Simulation summary

Nd3B2N4 [Immm, No. 71], (121) face by DFT-PBEsol → work function 2.30 eV
Ga5Ir2 [C2/c, No. 15] by DFT-r2SCAN → formation energy -0.43 eV/atom
CuAlCl4 (cuprous tetrachloroaluminate) [P-42c, No. 112] by DFT-r2SCAN → formation energy -1.40 eV/atom
CdGa6Te10 [C2] by r²SCAN+rVV10 → flatness of the equilibrium shape 1.14, share of the equilibrium shape on its main form of face 18 %, mean surface energy of the equilibrium shape 0.48 J/m²
PdSO4 (palladous sulfate) [C2/c, No. 15] by derived from HSE06, and from the study of doping limits (r²SCAN, against HSE06's band edges) → span between the two doping limits 2.96 eV
Ta6Bi2O19 [P63/mcm, No. 193] by DFT-r2SCAN → density 8.65 g/cm³, energy above competing phases 37 meV/atom, cohesive energy 6.59 eV/atom, states at Fermi level 0.01 per eV per atom
θ-Fe4Al13 [C2/m], (001) surface by the study of a molecule's splitting in DFT (r²SCAN, on a path from the gas that only a learned potential relaxed) (remark: on the first side of (001)) → barrier to splitting gaseous CO2 in r2SCAN 0.00 eV
Pd8Sn2As [P4/mmm], (001) surface by DFT-r2SCAN → work function 5.30 eV
InZr3N [Cmcm, No. 63], neutral missing N atom by DFT-r2SCAN → change of the net moment by a vacancy 0.00 μB
MgLuKSe3 [Cmcm, No. 63] by an estimate of Ce³⁺'s light (r²SCAN+U ΔSCF and a learned potential's force constants) → estimated Stokes shift of Ce³⁺ 0.12 eV, estimated width of each of Ce³⁺'s two emission bands at 300 K 135 meV
CsCuS4 [P212121] by DFT-r2SCAN → electronic permittivity by r2SCAN 5.04
NbCuO3 [C2/m, No. 12] by r²SCAN+rVV10 → formation energy -2.16 eV/atom
GaNi15Cr4 [I4/m, No. 87] by DFT-r2SCAN → largest atomic moment 2.43 μB, magnetisation 0.07 T, size of the spin polarisation at Fermi level 22 %, lead of parallel spins over the best other order -73 meV per magnetic atom
Hg(SH)Br [P63mc] by r²SCAN+rVV10 → net magnetic moment 0.00 μB/atom
Sn2Ra3S7 [P21/c, No. 14], K-for-Ra substitution by r²SCAN+rVV10, against HSE06's band edges → defect's deepest level, from the nearer band edge 0.76 eV, defect's donor level, below the conduction-band bottom 2.43 eV, defect's acceptor level, above the valence-band top 0.76 eV
Ba3Mo2O7 [I4/mmm] by DFT-HSE06 → largest atomic moment 0.95 μB, magnetisation 0.00 T
SnBeAsP [Cc, No. 9] by DFT-HSE06 → theoretical least direct gap 1.55 eV, theoretical band gap with spin-orbit coupling 1.33 eV
NiTlS [P4/nmm, No. 129] by r²SCAN+rVV10 (remark: the magnetic order is undecided) → largest atomic moment 0.31 μB, magnetisation 0.08 T, size of the spin polarisation at Fermi level 18 %, lead of parallel spins over the best other order 1 meV per magnetic atom
Bi3RhMn [Cmmm, No. 65] by DFT-r2SCAN → shear modulus 10 GPa, Young's modulus 29 GPa
Sn3Ag2Sr2 [Cmcm, No. 63] by r²SCAN+rVV10 → density 6.53 g/cm³, energy above competing phases 6 meV/atom, cohesive energy 3.47 eV/atom, states at Fermi level 0.36 per eV per atom
beta-diarsenic tritelluride by G0W0 with spin-orbit coupling → theoretical band gap 0.29 eV; vs experimental value: As2Te3 (monoclinic, C2/m): band gap 1.0 eV (0 K)
ordered HfSe1.5S1.5 [Pm, No. 6] by r²SCAN+D4 → formation energy -1.25 eV/atom
NiNbTe5 [Cmcm, No. 63] by r²SCAN+rVV10 → net magnetic moment 0.00 μB/atom
BaBS3 [P21/c, No. 14], neutral missing B atom, B-rich conditions by DFT-r2SCAN → formation energy 2.73 eV
Zr2O [P312, No. 149] by DFT-PBEsol → shear modulus 85 GPa, Young's modulus 217 GPa
OsGaO4 [I41md, No. 109] by DFT-r2SCAN → formation energy -1.50 eV/atom
In2La4O [I4/mmm, No. 139] by r²SCAN+rVV10 → density 6.37 g/cm³, energy above competing phases 99 meV/atom, cohesive energy 4.83 eV/atom, states at Fermi level 0.46 per eV per atom
Cu2GaAlSe4 [I-4], (101) surface by HSE06, as a correction to r²SCAN+rVV10 → ionisation energy by HSE06 5.75 eV, electron affinity by HSE06 at the most stable face 3.77 eV
ZnCuBa2 [Amm2, No. 38], (001) face by DFT-r2SCAN (remark: on the second side of (001), N next to Ba, H to Cu) → energy of NH3's fragments side by side in r2SCAN -1.50 eV
PrCsO2 [P63/mmc, No. 194] by DFT-r2SCAN (remark: 4f levels left out) → theoretical band gap 3.36 eV
BeLiBO3 [P-1, No. 2], (001) face by band alignment in G0W0 (on r²SCAN's bands) → ionisation energy by G0W0 8.96 eV, electron affinity by G0W0 at the most stable face -0.95 eV
Zn2MgTe3 [Cc, No. 9] by r²SCAN+rVV10 → binding energy of a hydrogen-like donor 24.5 meV, orbital radius of a hydrogen-like donor 31.8 Å, static permittivity that screens a point charge 9.2